{"compound": "ScPb2TaO6", "space_group": "Amm2", "system": "+3.6% biaxial strain in the (010) plane", "method": "DFT-PBEsol", "largest Sc–ligand distance in the first coordination shell [angstrom]": 2.234, "lattice strain Δd/d0 of the (010) planes [%]": -2.212}
{"compound": "RuCoSi4", "space_group": "P4/mmm, tetragonal", "method": "DFT-PBE", "volume per atom [Å³ per atom]": 13.9}
{"compound": "cubic Laves phase ScAl2", "system": "+1.5% equibiaxial strain in (001)", "method": "DFT-r2SCAN", "volume per atom [Å³ per atom]": 18.4}
{"compound": "CdSiSb2", "space_group": "P4/mmm, tetragonal", "method": "DFT-r2SCAN", "remark": "doubtful", "avg. Fermi velocity vF [10⁵ m/s]": 9.481}
{"compound": "WP", "space_group": "I41md, tetragonal", "method": "DFT (LDA)", "bulk modulus K [GPa]": 268}
{"compound": "Zr4Mo5Fe3", "space_group": "C2/m", "system": "-1% uniaxial strain along [010]", "method": "DFT-PBE", "volume per atom [Å³ per atom]": 16.8}
{"compound": "wurtzite AlSb", "space_group": "P63mc, hexagonal", "experiment": "AlSb (F-43m): Debye temperature = 292 K (referred to 0 K)", "method": "r2SCAN+D3(BJ)", "elastic Debye temperature θD [K]": 294.9}
{"compound": "Cd2AsCl", "space_group": "R3m, rhombohedral", "system": "pressure: 2 GPa", "method": "DFT (LDA)", "calculated bandgap [eV]": 0.00}
{"compound": "MgZn2SeTe2", "space_group": "P3m1, trigonal", "method": "PET-MAD-S 1.6 (machine-learned potential)", "volume per atom [Å³ per atom]": 28.1}
{"compound": "Ga3AlN2P2", "space_group": "Cm, monoclinic", "method": "PET-MAD-S 1.6 (machine-learned potential)", "elastic Debye temperature θD [K]": 497.9}
{"compound": "In2Al2AsSb3", "space_group": "Pmm2", "system": "+0.8% biaxial strain in the (100) plane", "method": "DFT-PBEsol", "E_strain [meV per atom]": 1.178, "average in-plane normal stress (+ tensile, − compressive) [GPa]": 0.791}
{"compound": "beta-GaN", "system": "+1.2% equibiaxial strain in (001)", "experiment": "unstrained GaN (zincblende, F-43m): density = 6.095 g/cm³", "method": "DFT-PBEsol", "calculated density [g/cc]": 6.053, "average distance from each atom to its closest neighbor [angstrom]": 1.954, "shortest Ga–X distance (X in the first shell) [angstrom]": 1.954, "largest Ga–ligand distance in the first coordination shell [angstrom]": 1.954, "lattice strain Δd/d0 of the (001) planes [%]": -1.322}
{"compound": "Ag3AuCu2Sn2", "space_group": "Pm, monoclinic", "system": "-1.5% equibiaxial strain in (010)", "method": "PW91", "remark": "doubtful", "E_strain [meV per atom]": 2.243}
{"compound": "CrAsS4", "system": "two-dimensional structure, in-plane εxx = εyy = +0.75%", "method": "DFT-r2SCAN", "remark": "not the ground state", "maximum spin magnetic moment on a single atom [Bohr magnetons]": 2.988, "E_strain [meV per atom]": 0.798, "mean in-plane 2D stress (positive = tensile) [N/m]": 0.555}
{"compound": "Mn2PI", "space_group": "P-6m2", "method": "PBE+D2", "remark": "not the ground state", "volume per atom [Å³ per atom]": 18.3}
{"compound": "AgPdSn", "space_group": "I4/mmm, tetragonal", "system": "in the unit cell of AgAuSn", "method": "DFT-r2SCAN", "electronic density of states near the Fermi level (within about 0.2 eV) [states/eV per atom]": 0.421}
{"compound": "Si3C", "space_group": "P-4m2, tetragonal", "method": "DFT-PBE", "a [angstrom]": 3.440, "c [angstrom]": 5.026, "calculated density [g/cc]": 2.687, "average distance from each atom to its closest neighbor [angstrom]": 2.068}
{"compound": "YCl3", "system": "sheet", "method": "LDA+U", "electron affinity (EA) [eV]": 3.60}
{"compound": "ThCr2Si2-type LaCo2Si2", "space_group": "I4/mmm, tetragonal", "method": "revPBE", "remark": "doubtful: it includes the strain energy of another functional's geometry", "E_form [eV/atom]": -0.69}
{"compound": "GaIn3O6", "space_group": "R3", "method": "DFT-PBE", "volume per atom [Å³ per atom]": 12.4}
{"compound": "monoclinic ZrO2", "space_group": "P21/c, monoclinic", "experiment": "band gap = 5.3 eV", "method": "r2SCAN+SOC", "calculated bandgap [eV]": 4.16}
{"compound": "Au2ZnSiS4", "space_group": "I-42m, tetragonal", "system": "pressure: 4 GPa", "method": "DFT-PBEsol", "me* [m0]": 0.10}
{"compound": "Pt3Al", "space_group": "Pm-3m", "system": "+1.6% biaxial strain in the (001) plane, other dimensions held", "method": "DFT-PBEsol", "electronic density of states near the Fermi level (within about 0.2 eV) [states/eV per atom]": 0.707, "avg. Fermi velocity vF [10⁵ m/s]": 3.751, "E_strain [meV per atom]": 11.94, "average in-plane normal stress (+ tensile, − compressive) [GPa]": 8.033}
{"compound": "VWS2Se2", "space_group": "P3m1, trigonal", "method": "MS2", "net magnetic moment μ [μB/atom]": 0.16}